compound, symmetry, system, method, remark, result, lab value
MgNiFe4O8, R3m, at 6 GPa, PBE+U, -, magnetic moment 0.9 μB/atom, "MgNiFe4O8 (alloy, Fd-3m): saturation moment per atom 0.2132 μB (nanostructure, 5 K, SQUID saturation magnetization)"
trigonal Au₅Ag₆In₃, P3m1, -, PET-OMat-S (machine-learned potential), -, E_f 0.0 eV per atom, -
orthorhombic BaPb₂Zr₃O₉, Amm2, -, PBEsol, doubtful, hole eff. mass (directional harmonic avg.) 1.562 m0, -
cubic TiNiSi, F4̄3m, -, PET-OMat-S (machine-learned potential), -, longitudinal sound velocity vl (polycrystalline) 7.097 km/s; polycrystalline transverse sound velocity 4.186 km/s; Debye temperature from elastic constants 566.8 K, -
rhombohedral ordered AgCl₀.₅Br₀.₅, R3̄m, -, PET-MAD-S 1.6 (machine-learned potential), -, V/N 23 Å³ per atom, -
spinel CoCr2O4, Fd-3m, -0.8% biaxial strain in the (001) plane, rigid-ion Morse (force field), -, E(ε) − E(0) 0.981 meV/atom; average in-plane stress (σxx + σyy)/2 (tensile > 0) -1.885 GPa, -
CoPt4Ni3Si8, Pm, "+2.4% uniaxial strain along [001], other dimensions held", WC, -, calculated Eg 0.0 eV, -
tetragonal PdCuAl₄, P4/mmm, -, PBE, -, density 4.500 g/cc; average nearest-neighbor distance ⟨dNN⟩ 2.541 Å; unit-cell parameter a 4.221 Å; unit-cell parameter c 5.756 Å; mean distance between the palladium site and the 8 closest atoms 2.575 Å, -
orthorhombic PbPdO₂, Imma, -, PBEsol, doubtful, density of electronic states g(E) within roughly 0.2 eV on either side of the Fermi level 0.072 states/eV per atom, -
trigonal RbNaCO₃, P3m1, uniaxial [0001] strain of -0.5%, PET-OMAD-S (machine-learned potential), -, E(ε) − E(0) 0.038 meV/atom; applied uniaxial stress (σ > 0 for tension) -0.153 GPa, -
monoclinic ordered WSe₀.₅Te₁.₅, P2₁/m, -, r2SCAN, -, density of electronic states g(E) within roughly 0.4 eV on either side of the Fermi level 0.219 states/eV per atom, -
tetragonal ordered Hf₀.₅Zr₀.₅O₂, P4̄m2, uniaxial [001] strain of +3%, GW (G₀W₀@LDA), -, calculated Eg 6.1 eV, -
cubic LaCoO₃, Pm3̄m, under an applied pressure of 1.5 GPa, PBEsol, -, density of electronic states g(E) within roughly 0.2 eV on either side of the Fermi level 0.825 states/eV per atom; degree of spin polarisation around EF -78.94 %; maximum spin magnetic moment on a single atom 1.213 Bohr magnetons, -
rhombohedral Al₈AsP₃Sb₄, R3m, -, SevenNet-0 (machine-learned potential), -, V/N 25 Å³ per atom, -
hcp La, -, -, PBE, without LO-TO splitting, maximum zone-center phonon frequency (no LO-TO splitting) 70 cm-1, -
rhombohedral AgLaNCl, R3m, -, PBE, -, calculated Eg 1.6 eV, -